DFT results

With DFT-PBEsol, we obtain for Rb3Ca2Cl7 [I4/mmm] (-2% biaxial strain in the (110) plane) a length of lattice vector a of 5.307 Å, a c-axis length of 26.25 Å, a calculated density of 2.628 g/cm^3, a mean distance to the closest neighbouring atom of 2.804 Å, a shortest center-to-vertex distance in the Rb coordination polyhedron of 3.107 Å and a longest Rb–neighbour distance in the first coordination sphere of 3.861 Å.

Calculations on LaYN2 [P4/mmm] with HSEsol yield a calculated band gap E$_g$ of 0.31 eV.

With DFT-r2SCAN, we obtain for tantalum tetratelluride [P4/mcc] (-3.6% biaxial strain in the (001) plane) an average in-plane normal stress (+ tensile, − compressive) of -4.294 GPa.

With DFT (LDA), we obtain for VOCl [Pmmn] (remark: doubtful: it relaxed to a cell whose proportions differ from the given one's by over 8%) a largest atomic spin magnetic moment of 2.054 μB. Measurements on it find an ordered moment of 1.3 μB (for V, 2 K, neutron powder diffraction).

With DFT-PBE, we obtain for Co$_2$GaAl [P4/mmm] (+1% biaxial strain in the (110) plane) an average DOS within approximately ±0.2 eV of the Fermi level of 0.544 states/eV per atom, a ⟨v$_F$⟩ of 2.492 10⁵ m/s, an energy relative to the unstrained structure of 2.468 meV atom⁻¹ and an average in-plane normal stress (+ tensile, − compressive) of 3.382 GPa.

With DFT-PBE, we obtain for rutile GeO2 [P42/mnm] (remark: doubtful) a mean high-frequency relative permittivity of 4.563 and a static refractive index n(0) averaged over directions of 2.136. As measured, it has an electronic permittivity of 4.1 (in the basal plane) and a refractive index of 2.016 (crystalline, 6-coordinated Ge, at 589 nm, mean over crystal directions if anisotropic).

With DFT-PBE, we obtain for YSb$_5$O$_{12}$ [R-3m] a hole effective mass (harmonic mean over directions) of 1.408 m0.

With DFT-PBE, we obtain for a 2D form of BiSb$_3$Se$_6$ a mean distance to the closest neighbouring atom of 2.652 Å, a length of lattice vector a of 4.026 Å and an average Se-site bond length (first coordination sphere) of 2.722 Å.

With PBEsol+D3(BJ), we obtain for a sheet of CaSn3O4 (+3% biaxial strain in its plane) an energy relative to the unstrained structure of 11.77 meV atom⁻¹ and a mean in-plane stress (σ$_{xx}$ + σ$_{yy}$)/2 (negative in compression) of 1.542 N/m.

Calculations on Cs$_4$HfPbCl$_{12}$ [R-3m] with DFT-PBE (remark: doubtful) yield a hole effective mass (harmonic mean over directions) of 2.261 m0.

Calculations on YbMg$_2$SbBi [P3m1] (-1.5% uniaxial strain along [0001]) with WC yield a calculated band gap E$_g$ of 0.00 eV.

With PET-MAD-S 1.6+D3(BJ) (machine-learned potential), we obtain for Ta$_2$Nb$_4$AsP$_5$ [Imm2] a formation energy of -1.06 eV per atom.

With DFT (LDA), we obtain for Cd$_2$Hg$_2$Cl$_3$I$_5$ [Pmm2] (+3% biaxial strain in the (001) plane) a calculated band gap E$_g$ of 0.99 eV.

Calculations on wurtzite aluminum nitride (+1% uniaxial strain along [0001]) with DFT-PBEsol yield a static ε$_r$ of 8.7. Measurements on unstrained AlN (P63mc) find a static permittivity of 8.9.

With DFT-PBE, we obtain for Ge2N2O [Cmc21] (+2.4% uniaxial strain along [001]) a length of lattice vector a of 9.397 Å, a b of 5.828 Å, a c-axis length of 5.304 Å, a calculated density of 4.328 g/cm^3, a mean distance to the closest neighbouring atom of 1.810 Å and a shortest center-to-vertex distance in the Ge coordination polyhedron of 1.781 Å. Measurements on Ge2N2O (Cmc21) find a = 9.312, b = 5.755, c = 5.105 Å (time-of-flight neutron diffraction, on the paper's own axes).

Calculations on Cu6TeSe5 [P3m1] (+2% biaxial strain in the (0001) plane, other dimensions held) with DFT-PBE yield a calculated band gap E$_g$ of 0.00 eV.

Calculations on Li4PdCdPb2 [R3m] with DFT-PBE yield a formation energy of -0.35 eV per atom.

Calculations on thallium arsenic selenide [R3m] with DFT-r2SCAN yield an atomic volume of 30.1 Å3/atom. When it is measured, the volume is 28.50 Å³/atom (diffraction).

Calculations on Sr$_2$ZrSnO$_6$ [I4/m] with HSE06@PBE yield a calculated band gap E$_g$ of 5.70 eV.

Calculations on Sn$_2$GeSi$_2$ [R3m] (-1% biaxial strain in the (0001) plane) with PET-MAD-S 1.6 (machine-learned potential) yield an atomic volume of 26.1 Å3/atom.

With DFT-PBE, we obtain for CdZn4SSe4 [R3m] (-1.5% uniaxial strain along [0001]) an atomic volume of 23.9 Å3/atom.

With DFT-PBE, we obtain for Fe2O3 [R-3c] (+1% uniaxial strain along [1-100]) an average DOS within approximately ±0.2 eV of the Fermi level of 0.729 states/eV per atom, a degree of spin polarisation around E$_F$ of -98.35 %, a largest atomic spin magnetic moment of 0.863 μB, an energy relative to the unstrained structure of -0.453 meV atom⁻¹ and a uniaxial stress (+ tensile, − compressive) of 0.613 GPa. Experimentally, unstrained Fe2O3 (α, corundum, R-3c) has an ordered moment of 5 μB (for Fe).

With WC, we obtain for SrSnHfZrO$_6$ [R3m] a calculated band gap E$_g$ of 3.21 eV.

With DFT-PBE, we obtain for Mn3Ni6InGa2 [P-3m1] (-1.2% biaxial strain in the (0001) plane) a perpendicular strain ε$_⊥$ along the (0001) normal of 1.000 %.